We ran DFT (PBEsol) on Mg5Ag (I4/mcm) and found that its min. optical phonon freq. at Γ (imag. as negative) is 65.50 cm-1.

We ran SevenNet-l3i5+D3(BJ) (machine-learned potential) on C3H5AuClN (P21/m) and found that its V/N is 11.7 Å³/atom.

When Mn2NiZnC (P4/mmm) is calculated with SCAN (remark: doubtful), the V/N is 11.7 Å³/atom.

We ran DFT-LDA on TiHfTe4 (C2/m) and found that its electronic density of states near the Fermi level (within about 0.2 eV) is 0.397 states/eV per atom.

We ran DFT (PBEsol) on ZnPdU (P-62m) (remark: not the ground state) and found that its mass density is 12.66 g/cm³, its mean NN distance is 2.673 Å, its lattice constant a is 6.523 Å, its c-axis lattice parameter is 4.376 Å and its mean Zn-site bond distance (CN = 12) is 2.915 Å.

We ran PET-OMat-S (machine-learned potential) on Al8Ga4AuPtLa2 (I4/mmm) (remark: without LO-TO splitting) and found that its maximum zone-center phonon frequency (no LO-TO splitting) is 339 cm-1.

When tetragonal TaNaO3 is calculated with DFT (PBEsol), the V/N is 11.9 Å³/atom. Experiment gives TaNaO3 (Pnma) a volume of 12.54 Å³/atom (diffraction).

When GaVF3 (Pm-3m) is calculated with SevenNet-0 (machine-learned potential), the V/N is 14.9 Å³/atom.

We ran DFT (PBEsol) on Sc4CSeS2 (Cmme) and found that its polycrystalline longitudinal sound velocity is 7.004 km s⁻¹, its polycrystalline shear wave velocity is 4.188 km s⁻¹ and its θ_D^el is 539.4 K.

When InGeP (P63mc) is calculated with BLYP (remark: doubtful: it includes the strain energy of another functional's geometry), the E_f is 0.11 eV atom⁻¹.

We ran DFT (r2SCAN) on Mo2Lu2C3 (C2/m) and found that its E_f is -0.50 eV atom⁻¹.

We ran DFT (PBEsol) on ScIn2Al2N5 (R3m) and found that its V/N is 13.2 Å³/atom.

We ran hybrid DFT (HSE06) on PdRhV2 (P4/mmm) (remark: without LO-TO splitting) and found that its maximum zone-center phonon frequency (no LO-TO splitting) is 302 cm-1.

We ran rigid-ion Morse (force field) on Zn2SiO4 phase II (under uniaxial strain of -3% in the [001] direction) and found that its elastic strain energy is 2.407 meV per atom and its applied uniaxial stress (σ > 0 for tension) is -2.296 GPa.

We ran DFT (r2SCAN) on Ni7MnAg2Ca2 (Pm) and found that its mass density is 7.360 g/cm³, its mean NN distance is 2.578 Å, its lattice constant a is 4.941 Å, its b-axis length is 4.970 Å, its c-axis lattice parameter is 6.999 Å and its conventional unit cell angle β is 90.55 degrees.

We ran SevenNet-l3i5 (machine-learned potential) on PtPdCo6Zr8 (P2/m) (remark: doubtful: it relaxed to a cell whose proportions differ from the given one's by over 8%) and found that its bulk modulus B is 147 GPa.

When AgNaO2 (Cmcm) is calculated with DFT (PBEsol), the V/N is 14.5 Å³/atom.

We ran PET-MAD-S 1.6 (machine-learned potential) on Zr2V2C3N (R-3m) and found that its elastic constant C44 is 189.1 GPa, its polycrystalline Poisson's ratio ν (Hill average) is 0.206, its polycrystalline longitudinal sound velocity is 8.542 km s⁻¹, its polycrystalline shear wave velocity is 5.199 km s⁻¹ and its θ_D^el is 773.7 K.

We ran TPSS on zinc-blende BeS (F-43m) (+1% equibiaxial strain in (001)) and found that its average electron effective mass is 0.36 mₑ.

When Y2Sn3Si2 (C2/m) is calculated with PET-OMat-S (machine-learned potential), the bulk modulus B is 57 GPa.

When TiBaS4 (C2/c) (-2% equibiaxial strain in (100)) is calculated with hybrid DFT (HSE06), the calculated direct band gap is 2.485 eV.

When Sn2AgAuCu (P3m1) is calculated with PET-OMat-S (machine-learned potential), the V/N is 21.0 Å³/atom.

We ran hybrid DFT (HSE06) on GaLi3N2 (Ia-3) and found that its calculated energy gap is 3.76 eV. Experimentally, GaLi3N2 (Ia-3) has an optical gap of 4.15 eV (optical absorbance).

When HBr (Fm-3m) (at 1.5 GPa) is calculated with r2SCAN-L, the reflectance R at λ = 589 nm is 46.62 %, the real part of the complex refractive index at 589 nm is 4.120, the optical extinction coefficient at a wavelength of 589 nm is 2.159, the real part of the complex refractive index at 193 nm is 0.830 and the optical extinction coefficient at a wavelength of 193 nm is 0.078.